r2SCAN+rVV10 gives ZrSi3O8 [P3m1] a hole effective mass (harmonic mean over directions) of 1.679 m0. In the lab, VTe2 (C2/m) shows a volume of 24.47 Å³/atom (diffraction). MACE-MPA-0 (machine-learned potential) gives vanadium ditelluride (VTe2) [Pa-3] a volume of 25.6 Å3/atom. When NiWO4 (P2/c) is measured, the ordered moment is 2.25 μB (for Ni, by neutron diffraction, on a single crystal). mBJ gives wolframite nickel tungstate a largest single-site spin moment (m_max) of 1.797 μ_B. PET-OMat-S (machine-learned potential) predicts that HfSi4C5 [R3m] (remark: without LO-TO splitting) has a highest optical phonon frequency at Γ of 933 cm⁻¹. SevenNet-0 (machine-learned potential) gives Pb2SbVO6 [Pmm2] (ε_[010] = +0.5%, uniaxial) a volume of 13.5 Å3/atom. PBEsol predicts that NbTaLi2O6 [R3] (ε_[1-100] = +1.5%, uniaxial) has a volume of 10.6 Å3/atom. Measurements on NbN (hexagonal epsilon, P63/mmc) find a shear modulus of 201 GPa (ceramic, 300 K, ultrasonic measurements) and a Young's modulus of 510 GPa (ceramic, 300 K, ultrasonic measurements). PBE predicts that δ′-niobium nitride [P63/mmc] has an average DOS within approximately ±0.2 eV of the Fermi level of 0.204 states/eV per atom, an average Fermi velocity of 4.504 10⁵ m/s, a Voigt–Reuss–Hill shear modulus of 199.7 GPa, a Hill-averaged Young's modulus of 494.9 GPa, an elastic tensor component C11 of 584.8 GPa and an elastic tensor component C12 of 202.9 GPa. Stillinger-Weber (force field) gives Cd4SSeTe2 [Pm] (ε_biax = -3% in the (001) plane) an E_strain of 15.73 meV/atom and a direction-averaged in-plane stress σ_ip (positive for tension) of -2.881 GPa. PBE predicts that In3TiO6 [R3] has a total magnetic moment per atom of 0.05 μ_B/atom. Experiment gives MnO (rock-salt, Fm-3m) an ordered moment of 4.7 μB (for Mn). PBEsol gives wurtzite MnO [P63mc] (spins alternating (0001) planes) a largest single-site spin moment (m_max) of 4.159 μ_B and a total energy relative to the ferromagnetically initialized calculation of -263.0 meV per Mn atom. PBE gives Ga2NSb [P-4m2] an average DOS within approximately ±0.2 eV of the Fermi level of 0.468 states/eV per atom and an average Fermi velocity of 6.370 10⁵ m/s. r2SCAN predicts that Cd2Zn2S3Se [R3m] (-1.5% uniaxial strain along [0001]) has an average electron effective mass of 0.16 m0. mBJ predicts that thenardite-type silver sulfate (-3% biaxial strain parallel to (100), zero out-of-plane strain) (remark: doubtful) has a hole effective mass (harmonic mean over directions) of 1.797 m0. r2SCAN predicts that manganese (Mn) [Fm-3m] has a density of states at the Fermi level of 1.327 states/eV per atom and an average Fermi velocity of 4.328 10⁵ m/s. WC predicts that Mg4N [Pm-3m] has an average DOS within approximately ±0.2 eV of the Fermi level of 0.374 states/eV per atom. r2SCAN gives Cd5Se4Te [I-4m2] an average electron effective mass of 0.09 m0. PET-MAD-S 1.6 (machine-learned potential) predicts that PtMoTi2Si4 [Pm] has an incompressibility of 154 GPa. In the lab, Li3As (P63/mmc) shows a volume of 16.27 Å³/atom (diffraction). PBE gives lithium arsenide (Li3As) [Pm-3m] a volume of 15.8 Å3/atom. r2SCAN gives molybdenum mononitride (MoN) [P63/mmc] (ε_biax = +0.8% in the (0001) plane) an average DOS within approximately ±0.2 eV of the Fermi level of 0.369 states/eV per atom, an E_strain of 2.784 meV/atom and a direction-averaged in-plane stress σ_ip (positive for tension) of 5.632 GPa. r2SCAN gives FeRb6O4 [P63mc] a calculated lowest unoccupied minus highest occupied band energy on the Brillouin-zone sampling grid (can exceed the band gap, 0 if smaller than 0.1 eV) of 0.77 eV. PBE predicts that VTaS5 [Pm] (external pressure of 5 GPa) has an average DOS within approximately ±0.2 eV of the Fermi level of 0.397 states/eV per atom. r2SCAN predicts that CsCl-type NiBe has an average DOS within approximately ±0.2 eV of the Fermi level of 0.446 states/eV per atom and an average Fermi velocity of 4.360 10⁵ m/s. PBEsol gives lanthanum oxysulfide (La2O2S) [P-3m1] (in the unit cell of Ho2O2S) a min. optical phonon freq. at Γ (imag. as negative) of 131.0 cm⁻¹. PBEsol gives Li6AsO5Cl [F-43m] (ε_biax = +2.25% in the (001) plane) a volume of 11.6 Å3/atom.